DFT results

- alpha-quartz SiO2 in P3221: rigid-ion Morse (force field) ΔE (vs. C2/c phase) -45.68 meV atom⁻¹
- ordered Sn0.25Ge0.75 in P-6m2, +1% biaxial strain in the (0001) plane: PBEsol E(ε) − E(0) 1.819 meV atom⁻¹, average in-plane stress (σ_xx + σ_yy)/2 (tensile > 0) 1.258 GPa
- BiNaCs2I6 in P4/mmm, P4/mmm order with 67% unlike pairs: PBE+D3 energy difference ΔE with respect to the Fm-3m ordered configuration 24.13 meV atom⁻¹
- zinc-blende MnN in F-43m, +1% biaxial strain in the (110) plane: PET-OMat-S (machine-learned potential) (remark: without LO-TO splitting) highest Γ-point phonon frequency 551 cm-1
- ordered Cd0.4Zn0.6S in R3m, -3% biaxial strain in the (11-20) plane, other dimensions held: PBEsol average nearest-neighbor distance ⟨d_NN⟩ 2.311 Å, shortest Zn–neighbor distance in the first coordination shell 2.267 Å, distance from Zn to its farthest first-shell neighbor 2.321 Å
- ReWS4 in P-3m1: rev-vdW-DF2 E_f -0.70 eV atom⁻¹
- BiSbAs2O10 in P-1, -1% biaxial strain in the (100) plane: PBE harmonic mean of the directional hole effective masses 2.424 m_0, E(ε) − E(0) 1.495 meV atom⁻¹, average in-plane stress (σ_xx + σ_yy)/2 (tensile > 0) -1.322 GPa
- baddeleyite TiO2, +1% biaxial strain in the (100) plane: PET-MAD-S 1.6 (machine-learned potential) (remark: doubtful) E(ε) − E(0) -5.147 meV atom⁻¹, average in-plane stress (σ_xx + σ_yy)/2 (tensile > 0) -5.198 GPa
- Cr2PtSe2Te4 in P3m1, +1.5% biaxial strain in the (0001) plane: rev-vdW-DF2 a 3.905 Å, c lattice constant 16.42 Å, crystal density 7.408 g/cm3, average nearest-neighbor distance ⟨d_NN⟩ 2.635 Å, shortest Te–neighbor distance in the first coordination shell 2.679 Å, distance from Te to its farthest first-shell neighbor 2.735 Å
- Nb3Hf3C2N4 in Cm: PET-OMat-S (machine-learned potential) isotropic shear modulus μ (Hill approximation) 145.5 GPa, E_Hill 368.1 GPa, total energy with respect to the C2/m configuration with 50% unlike-atom pairs -6.491 meV atom⁻¹, Voigt-Reuss-Hill Poisson ratio ν_VRH 0.265, aggregate compressional wave velocity V_P 6.519 km/s, transverse wave speed c_T in a polycrystalline solid 3.688 km/s
- rutile SnO2 in P42/mnm, +2.25% shear strain between [100] and [001]: LDA (remark: doubtful: it includes the strain energy of another functional's geometry) E(ε) − E(0) 1.562 meV atom⁻¹
- ZnCdMg2O4 in P3m1, +2% biaxial strain in the (11-20) plane: WC E(ε) − E(0) 4.952 meV atom⁻¹, average in-plane stress (σ_xx + σ_yy)/2 (tensile > 0) 3.259 GPa
- InScY2N4 in I-4m2: PBEsol E_f -1.59 eV atom⁻¹
- WO2 in P42/mnm, on the lattice of GeO2: PBE DOS within ~0.2 eV of E_F 0.515 states/eV per atom
- alpha-Li2O: PET-OMAD-S (machine-learned potential) K_0 79 GPa; vs measured: bulk modulus = 90 GPa (anti-fluorite)
- BAl3C3 in P63/mmc: PET-MAD-S 1.6 (machine-learned potential) atomic volume 10.1 A^3/atom
- In in I-43d, -2% biaxial strain in the (001) plane: r2SCAN crystal density 7.269 g/cm3, average nearest-neighbor distance ⟨d_NN⟩ 3.153 Å, shortest In–neighbor distance in the first coordination shell 3.153 Å, distance from In to its farthest first-shell neighbor 3.229 Å, ε_zz (z normal to the (001) plane) 2.952 %; vs measured: unstrained In (face-centred tetragonal, I4/mmm): density = 7.3 g/cm³ (293 K)
- Fe3Ga3N4Cl4 in Imm2, +1.6% biaxial strain in the (001) plane: PBEsol atomic volume 14.6 A^3/atom
- Cs2Ge2Cl3Br3 in Cm, +1.2% biaxial strain in the (001) plane: PBEsol m_e* 0.10 m_0
- ordered Cu2Sb0.25As0.75 in Amm2: PET-OMAD-S (machine-learned potential) isotropic shear modulus μ (Hill approximation) 28.65 GPa, E_Hill 79.26 GPa, Voigt-Reuss-Hill Poisson ratio ν_VRH 0.383, aggregate compressional wave velocity V_P 4.274 km/s, transverse wave speed c_T in a polycrystalline solid 1.858 km/s, elastic-constant Debye temperature T_D 257.7 K
- TaW3S8 in Pmm2, -3% biaxial strain in the (010) plane: r2SCAN+D3(BJ) DOS within ~0.4 eV of E_F 0.255 states/eV per atom, E(ε) − E(0) 32.67 meV atom⁻¹, average in-plane stress (σ_xx + σ_yy)/2 (tensile > 0) -10.01 GPa
- InBiSe3, 2D slab: HSE06 calculated minimum direct band gap 2.153 eV
- Mg3HgS2Se2 in P3m1: PBEsol (remark: doubtful) static ε_r 9.6
- MgO, +2% uniaxial strain along [111]: PBEsol lowest zone-center optical phonon frequency (negative if imaginary) 378.6 cm-1, one-third of the trace of the high-frequency dielectric tensor 3.185, long-wavelength refractive index n_∞ averaged over polarisation directions 1.785, refractive index difference n_e − n_o 0.010; vs measured: unstrained MgO (Fm-3m): electronic permittivity = 3.01 (295 K, from oscillator fit to reflectance, infrared reflectance), refractive index = 1.74 (at 589 nm)
- Al2Ag2SSe3 in P3m1: PBE+D3(BJ) atomic volume 23.7 A^3/atom
- BiTiLaO6 in P312: PBE m_e* 0.61 m_0
- VGaO4 in Cmmm: LAK m_e* 0.87 m_0
- Al4In2N5Sb in P3m1, at 3 GPa: LDA DOS within ~0.4 eV of E_F 0.114 states/eV per atom
- Ga3PAsSb in P3m1, on the lattice of In3PAsSb: PBEsol (remark: doubtful) elastic stiffness constant C44 23.36 GPa, Voigt-Reuss-Hill Poisson ratio ν_VRH 0.134, aggregate compressional wave velocity V_P 3.244 km/s, transverse wave speed c_T in a polycrystalline solid 2.109 km/s, elastic-constant Debye temperature T_D 223.3 K
- TaYBr2Cl6 in P1, +1% uniaxial strain along [001]: PBE+D3(BJ) (remark: doubtful) m_e* 2.23 m_0
- Nb5N6 in P63/mcm, -1% biaxial strain in the (11-20) plane: r2SCAN atomic volume 11.0 A^3/atom; vs measured: unstrained Nb5N6 (P63/mcm): volume = 11.02 Å³/atom (diffraction)
- rhombohedral MoS2, +1% biaxial strain in the (0001) plane: r2SCAN harmonic mean of the directional hole effective masses 0.607 m_0; vs measured: unstrained MoS2 (2H, P63/mmc): hole mass = 0.8 m_e (in the basal plane, 20 K, ARPES)